DFT results

crystal; space group; system; method; remark; result; experiment
Ag5SbS4; Cmc21; -; SevenNet-0 (machine-learned potential); -; volume 23 Å³ per atom; volume = 20.87 Å³/atom (diffraction)
epsilon-indium monoselenide; -; neutral Se vacancy (V_Se) (site 1 of 2), in the selenium-rich limit, using a cell of 32 atoms; PET-OMat-S+D3(BJ) (machine-learned potential); -; formation energy E_f 2.4 eV; -
MnNiF4; Cmmm; neutral F vacancy (next to 1 Mn and 2 Ni), 24-atom cell; PBEsol; -; "mean outward relaxation of the nearest neighbours around the defect 0.004 Å; maximum host-atom displacement Δr_max 0.102 Å"; -
WMo2; I4/mmm; (110) surface, 8.9 Å film; PBEsol; -; "⟨d_NN⟩ 2.646 Å; slab thickness d between the centres of the outermost atoms 6.519 Å; minimum interatomic distance 2.637 Å"; -
In4Ga2Al2Sb3As5; Pm; -; LDA; -; "mean interatomic distance between arsenic and its 4 nearest neighbouring atoms 2.550 Å; mean interatomic distance between antimony and its 4 nearest neighbouring atoms 2.696 Å"; -
mercuric sulfate (HgSO4); Pmn21; (100) surface plane, 9.8-Å-thick slab; PBE; doubtful: it includes the strain energy of another functional's geometry; γ_surf 0.2 J m-2; -
ilmenite-type magnesium metagermanate; -; (11-20) surface plane, 7.4-Å-thick slab; rigid-ion Morse (force field); -; γ_surf 1.9 J m-2; -
hcp cadmium; -; (0001) surface plane, 13.2-Å-thick slab; PBE; -; work function Φ 3.8 eV; Cd (P63/mmc): work function = 4 eV (photoelectric)
Ga2AlAs2Sb; I-4m2; -; PBE; -; "elastic tensor component C33 89.02 GPa; elastic tensor component C44 43.68 GPa"; -
NaLiS3; Cmc21; -; MACE-MPA-0 (machine-learned potential); -; incompressibility 20 GPa; -
lithium hydrosulfide (LiHS); Ama2; -; PBEsol; -; "lattice parameter a 6.105 Å; lattice parameter b 5.512 Å; c 5.426 Å"; a = 6.157, b = 5.618, c = 5.515 Å (diffraction, on the paper's own axes)
ScNbSi2; Pmc21; (010) surface plane, 15.6-Å-thick slab; PBE; -; DOS within ~0.2 eV of E_F 0.560 states/eV per atom; -
Ru2ZnSi; P4/mmm; (110) surface plane, 4.1-Å-thick slab; WC; doubtful: it includes the strain energy of another functional's geometry; γ_surf 2.3 J m-2; -
BeZn2S2Se; Imm2; (010) surface plane, 11.1-Å-thick slab; PBE; -; electron affinity 3.2 eV; -
CaAgZn; C2/m; (001) surface plane, 15.9-Å-thick slab; optB88-vdW; doubtful: it includes the strain energy of another functional's geometry; γ_surf 0.9 J m-2; -
orthorhombic germanium selenide; -; -; PBE; -; theoretical E_g (direct) 0.893 eV; smallest direct gap = 1.15 eV (single crystal, room-temperature absorption)